Calculated properties

compound	symmetry	method	formation energy [eV per atom]	experiment
zinc-blende BP	F-43m	B3LYP	-0.47	formation enthalpy -115.5 kJ/mol (298 K, fluorine combustion calorimetry)